{"compound": "beta-white P", "method": "r2SCAN+rVV10", "V/N [Å3/atom]": 26, "experiment": "volume 26.47 Å³/atom (158 K, diffraction)"}
{"compound": "Co25Al4", "space_group": "I-43m", "method": "r2SCAN meta-GGA", "V/N [Å3/atom]": 11}
{"compound": "GaCu2", "space_group": "P6_3/mmc", "method": "r2SCAN meta-GGA", "V/N [Å3/atom]": 13}
{"compound": "TaCoTe2", "space_group": "P2_1/c", "method": "r2SCAN+rVV10", "V/N [Å3/atom]": 23, "experiment": "volume 22.21 Å³/atom (298 K, diffraction)"}
{"compound": "Ag2PS3", "space_group": "P2_12_12_1", "method": "HSE06 hybrid DFT", "V/N [Å3/atom]": 23, "experiment": "volume 20.21 Å³/atom (diffraction)"}
{"compound": "Pb2V2O7", "space_group": "P21/c", "method": "r2SCAN+U+rVV10", "V/N [Å3/atom]": 15, "experiment": "volume 14.87 Å³/atom (diffraction)"}
{"compound": "Ti2Fe4O9", "space_group": "P1", "method": "r2SCAN+U", "V/N [Å3/atom]": 10}
{"compound": "TlBa2Li2", "space_group": "C2/c", "method": "r2SCAN meta-GGA", "V/N [Å3/atom]": 36}
{"compound": "ordered Ba0.5Sr0.5Fe2O4", "space_group": "P-31m", "method": "r2SCAN+U", "V/N [Å3/atom]": 15, "experiment": "volume 14.62 Å³/atom (diffraction)"}
{"compound": "NbAgF6", "space_group": "P4_2/mcm", "method": "r2SCAN+rVV10", "V/N [Å3/atom]": 14}
{"compound": "PbCaBa", "space_group": "Pnma", "method": "rev-vdW-DF2", "V/N [Å3/atom]": 38}
{"compound": "BaKP", "space_group": "F-43m", "method": "r2SCAN meta-GGA", "V/N [Å3/atom]": 37}
{"compound": "Sn3NiLa", "space_group": "Cmmm", "method": "r2SCAN+rVV10", "V/N [Å3/atom]": 24}
{"compound": "GaScSr2O5", "space_group": "Ima2", "method": "r2SCAN meta-GGA", "V/N [Å3/atom]": 14}
{"compound": "Pt2MnTi", "space_group": "P4/mmm", "method": "r2SCAN meta-GGA", "V/N [Å3/atom]": 15}
{"compound": "monoclinic Cr3Se4", "method": "r2SCAN+rVV10", "V/N [Å3/atom]": 20}
{"compound": "ordered Mg2.75Cd2.25Ni", "space_group": "Cmmm", "method": "r2SCAN meta-GGA", "V/N [Å3/atom]": 19}
{"compound": "InHo4S2", "space_group": "Cmcm", "method": "r2SCAN+rVV10", "V/N [Å3/atom]": 24}
{"compound": "InP", "method": "r2SCAN+rVV10", "V/N [Å3/atom]": 25, "experiment": "volume 25.41 Å³/atom (diffraction)"}
{"compound": "V2Ti2AlN3", "space_group": "P6_3/mmc", "system": "non-spin-polarized", "method": "r2SCAN meta-GGA", "V/N [Å3/atom]": 11}
{"compound": "NiLi5O4", "space_group": "Aea2", "method": "r2SCAN+U", "V/N [Å3/atom]": 9}
{"compound": "LiPN2", "space_group": "I-42d", "method": "r2SCANh", "V/N [Å3/atom]": 9, "experiment": "volume 9.31 Å³/atom (diffraction)"}
{"compound": "BaCaMgP2", "space_group": "P3m1", "method": "r2SCAN meta-GGA", "V/N [Å3/atom]": 28}
{"compound": "AlNaK2O3", "space_group": "C2/m", "method": "r2SCAN meta-GGA", "V/N [Å3/atom]": 15}